{"compound": "α-strontium phosphate", "method": "r²SCAN+rVV10", "remark": "without LO-TO splitting", "highest zone-center phonon frequency [cm-1]": 1073, "expt.": "highest zone-centre phonon = 1071 cm⁻¹ (powder, Raman)"}
{"compound": "Bi2 Cl4 Hg1 Se2", "space_group": "C2/m", "method": "r2SCAN meta-GGA", "remark": "without LO-TO splitting", "highest zone-center phonon frequency [cm-1]": 345}
{"compound": "K1 Sb3 Se8 Sm2", "space_group": "Pnma", "method": "r²SCAN+rVV10", "remark": "without LO-TO splitting", "highest zone-center phonon frequency [cm-1]": 224}
{"compound": "Na2 Ni1 Se2", "space_group": "Cmc2_1", "method": "r2SCAN meta-GGA", "remark": "without LO-TO splitting", "highest zone-center phonon frequency [cm-1]": 285}
{"compound": "As2 Cs1 Ni1 Tl1", "space_group": "Cmcm", "method": "r²SCAN+rVV10", "remark": "without LO-TO splitting", "highest zone-center phonon frequency [cm-1]": 324}
{"compound": "Cs2 Li1 S4 Sb1", "space_group": "I-42m", "method": "r²SCAN+rVV10", "remark": "without LO-TO splitting", "highest zone-center phonon frequency [cm-1]": 377}
{"compound": "Ca1 N5 Na3 O7 W4", "space_group": "P1", "method": "r2SCAN meta-GGA", "remark": "without LO-TO splitting", "highest zone-center phonon frequency [cm-1]": 1073}
{"compound": "K4 O12 Sr1 U3", "space_group": "Im-3m", "method": "r²SCAN+rVV10", "remark": "without LO-TO splitting", "highest zone-center phonon frequency [cm-1]": 796}
{"compound": "rock-salt PbTe", "space_group": "Fm-3m", "method": "r²SCAN+rVV10", "remark": "without LO-TO splitting", "highest zone-center phonon frequency [cm-1]": 35, "expt.": "highest zone-centre phonon = 31.46 cm⁻¹ (rocksalt, 296 K, inelastic neutron scattering)"}
{"compound": "SnC2O4 (tin(II) oxalate)", "space_group": "C2/c", "method": "r²SCAN+rVV10", "remark": "without LO-TO splitting", "highest zone-center phonon frequency [cm-1]": 1653}
{"compound": "LuOI (lutetium oxyiodide)", "space_group": "C2/m", "method": "r²SCAN+D4", "remark": "without LO-TO splitting", "highest zone-center phonon frequency [cm-1]": 551}
{"compound": "HfZrO4 (HZO)", "space_group": "P-4m2", "method": "r2SCAN meta-GGA", "remark": "without LO-TO splitting", "highest zone-center phonon frequency [cm-1]": 660}